NiMn2Cl6 (space group P-1) / r2SCAN+U+rVV10 / mean atomic volume: 21.1 Å³ per atom
MnSb₂F₁₂ (space group P1̄) / r2SCAN+U+rVV10 / mean atomic volume: 13.3 Å³ per atom [experimental value: volume 14.37 Å³/atom (diffraction)]
CsLaTiO4 (space group P21/m) / HSE / mean atomic volume: 22.1 Å³ per atom
Bi₂CdFeO₆ (space group R3) / r2SCAN with spin-orbit coupling, self-consistent / self-consistent r2SCAN magnetocrystalline anisotropy constant K: -0.21 MJ/m³ / self-consistent r2SCAN magnetic anisotropy energy per magnetic atom: -0.176 meV
TmZrPd4Sn2 (space group R-3m) / GGA-PBE / mean atomic volume: 18.8 Å³ per atom
SrGeO2(OH)2 (space group Fdd2) / r2SCAN+rVV10 / magnetic moment: 0.00 μB per atom
Pb(PF6)F (space group P-1) / HSE / computed Eg: 7.21 eV
LaCuPb (space group P63mc) / r²SCAN / K0: 65 GPa
manganese dioxide (space group Cmcm), element: Li / r2SCAN+U / average binding energy of interstitial Li: 4.29 eV atom⁻¹ / average open-circuit voltage (OCV) for Li insertion: 4.29 V / volume increase of the Li-filled structure relative to the unfilled host: 12.2 % / number of Li atoms inserted per formula unit: 0.5 / energy above competing phases after full Li insertion: 73 meV/atom
CsHg₂I₅ (space group R3) / r2SCAN+rVV10 / mean atomic volume: 43.3 Å³ per atom
Np2Ir3Al (space group P63/mmc) / r²SCAN / magnetic moment: 0.00 μB per atom
Ga4SeS5 (space group P1) / r2SCAN+rVV10 / formation energy per atom: -0.79 eV atom⁻¹
I6BrCl (space group P1) / HSE / computed min. direct gap: 1.85 eV
rhombohedral perovskite BiAlO₃ / vdW-DF3-opt2 / mass density: 8.48 g cm⁻³ / formation energy with respect to competing phases: 20 meV/atom [experimental value: density 8.201 g/cm³ (perovskite, from unit-cell volume)]
VMoF₆ (space group R3̄) / r²SCAN / mass density: 4.13 g cm⁻³ / cohesive energy: 4.89 eV atom⁻¹
SrAuSi₃ (space group I4mm) / GGA-PBE / magnetic moment: 0.00 μB per atom
Sr₂PO₃F₃ (space group Cc) / r²SCAN / mean atomic volume: 14.1 Å³ per atom
LiTaO₂ (space group P6₃/mmc) / r²SCAN / mean atomic volume: 9.5 Å³ per atom
Cs₃CoNbO₅ (space group P2₁/m) / r2SCAN+U / mass density: 4.26 g cm⁻³ / formation energy with respect to competing phases: 79 meV/atom
BaCu₄As₂ (space group R3̄m) / r²SCAN / mean atomic volume: 17.9 Å³ per atom [experimental value: volume 18.09 Å³/atom (diffraction)]
Th₂Sn (space group I4/mcm) / r²SCAN / formation energy per atom: -0.51 eV atom⁻¹
Na₄Pt₄CdSn (space group C2) / r²SCAN / formation energy per atom: -0.34 eV atom⁻¹
Ca₂YN₂ (space group Pmmn) / r²SCAN / magnetic moment: 0.00 μB per atom
Fe₂GeO₅ (space group C2/c) / r2SCAN+U / transport spin polarization for the optimal current direction: 0.0 % / max. AM spin splitting: 0.00 eV / avg. altermagnetic splitting ΔE_avg: 0.000 eV / energy by which the lowest altermagnetic ordering is favored over its best non-AM competitor: -21.0 meV per magnetic atom